Calculated properties

Crystal & Symmetry & System & Theory & Remark & Result & measured \\
\hline
GaHg2CuSe4 & I-4 & temperature: 300 & Boltzmann equation in r²SCAN+rVV10 & without scattering by electrons & mean lattice thermal conductivity in r2SCAN with dispersion forces at 300 K 0.76 W/(m K); lattice thermal conductivity in its worst direction at 300 K by the Boltzmann equation in r2SCAN 0.75 W/(m K); ratio of the best direction's lattice thermal conductivity to the worst's at 300 K by the Boltzmann equation in r2SCAN 1.06 & - \\
ordered Mg0.75Zn0.25S & Pmn21 & temperature: 300 & Boltzmann equation in r²SCAN+rVV10 & - & mean lattice thermal conductivity in r2SCAN with dispersion forces at 300 K 13.52 W/(m K); lattice thermal conductivity in its worst direction at 300 K by the Boltzmann equation in r2SCAN 11.93 W/(m K); ratio of the best direction's lattice thermal conductivity to the worst's at 300 K by the Boltzmann equation in r2SCAN 1.20; mean width of the phonons, as a share of their frequency, at 300 K by the Boltzmann equation in r2SCAN 0.85 %; share of the lattice thermal conductivity that is tunnelling between modes at 300 K by the Boltzmann equation in r2SCAN 1.46 % & - \\
InGeTe3 & R-3 & temperature: 300 & Boltzmann equation in r²SCAN+rVV10 & - & mean lattice thermal conductivity in r2SCAN with dispersion forces at 300 K 1.78 W/(m K); lattice thermal conductivity in its worst direction at 300 K by the Boltzmann equation in r2SCAN 0.72 W/(m K); ratio of the best direction's lattice thermal conductivity to the worst's at 300 K by the Boltzmann equation in r2SCAN 3.21; mean width of the phonons, as a share of their frequency, at 300 K by the Boltzmann equation in r2SCAN 2.64 %; share of the lattice thermal conductivity that is tunnelling between modes at 300 K by the Boltzmann equation in r2SCAN 5.66 % & thermal conductivity = 0.78 W/(m K) (polycrystal, 295 K, laser flash with Dulong-Petit heat capacity) \\
chalcopyrite GaCuTe2 & I-42d & temperature: 300 & Boltzmann equation in r²SCAN+rVV10 & - & mean lattice thermal conductivity in r2SCAN with dispersion forces at 300 K 13.2 W/(m K); lattice thermal conductivity in its worst direction at 300 K by the Boltzmann equation in r2SCAN 13.17 W/(m K); ratio of the best direction's lattice thermal conductivity to the worst's at 300 K by the Boltzmann equation in r2SCAN 1.00; mean width of the phonons, as a share of their frequency, at 300 K by the Boltzmann equation in r2SCAN 0.99 %; share of the lattice thermal conductivity that is tunnelling between modes at 300 K by the Boltzmann equation in r2SCAN 1.19 % & thermal conductivity = 8 W/(m K) (polycrystal, 295 K, laser flash with Dulong-Petit heat capacity) \\